{"compound": "Cu2O2Pb", "space_group": "C2/c", "measured": "band gap = 1.7 eV (powder, optical measurement)", "method": "GGA-PBEsol", "calculated electronic band gap [eV]": 0.64}
{"compound": "GeNi4Si3", "space_group": "R3", "method": "GGA-PBEsol", "formation enthalpy [eV per atom]": -0.41}
{"compound": "CdCo3Mg2O6", "space_group": "R3", "method": "MACE-MPA-0 (machine-learned potential)", "remark": "not the ground state", "volume [Å³/atom]": 12.9}
{"compound": "GeSi2O6", "space_group": "C2", "system": "-2% uniaxial strain along [001]", "method": "PET-OMAD-S (machine-learned potential)", "lowest zone-centre optic mode frequency (negative when imaginary) [cm-1]": 119.6}
{"compound": "Te2W", "system": "freestanding sheet", "method": "GGA-PBE", "CBM depth below vacuum [eV]": 3.70}
{"compound": "CSi", "space_group": "Amm2", "system": "+3% isotropic strain within the (001) plane", "measured": "unstrained CSi (phase not stated): band gap = 2.3 eV (298 K, one of two polymorphs)", "method": "HSE06@PBE", "calculated electronic band gap [eV]": 1.04}
{"compound": "Al4Cu15", "space_group": "P4/mmm", "system": "+3% isotropic strain within the (001) plane", "method": "r²SCAN", "near-Fermi-level density of states (DOS, window half-width ≈ 0.4 eV) [states/eV per atom]": 0.296, "avg. in-plane stress (+ = tension) [GPa]": 2.635}
{"compound": "GeO4Si", "space_group": "C2", "system": "+1.6% isotropic strain within the (001) plane", "method": "LDA", "electron effective mass [m_e]": 1.07}
{"compound": "TeZn", "space_group": "P63/mmc", "system": "lattice fixed to that of MnTe", "measured": "unstrained TeZn (F-43m): band gap = 2.3 eV (300 K)", "method": "GGA-PBEsol", "calculated electronic band gap [eV]": 0.00}
{"compound": "BaCuNiP2", "space_group": "I-4m2", "method": "MACE-MPA-0 (machine-learned potential)", "arithmetic mean of the Voigt and Reuss shear moduli [GPa]": 35.79, "VRH Young's modulus [GPa]": 92.03, "stiffness matrix element C11 [GPa]": 148.5, "stiffness matrix element C12 [GPa]": 22.60, "stiffness matrix element C13 [GPa]": 53.03, "stiffness matrix element C33 [GPa]": 94.24}
{"compound": "Cr2O3", "space_group": "R-3c", "method": "GGA-PBE", "remark": "doubtful", "hole effective mass mh* harmonically averaged over directions [m_e]": 2.645}
{"compound": "HfS2Se2Zr", "system": "freestanding sheet, biaxially strained in plane by -1%", "method": "revPBE", "CBM depth below vacuum [eV]": 5.18}